{"formula": "AlCuBr4", "sg": "No. 112", "xc": "HSE06", "calculated VBM–CBM gap [eV]": 4.0, "measured": "optical gap = 4.39 eV (powder, diffuse reflectance onset)"}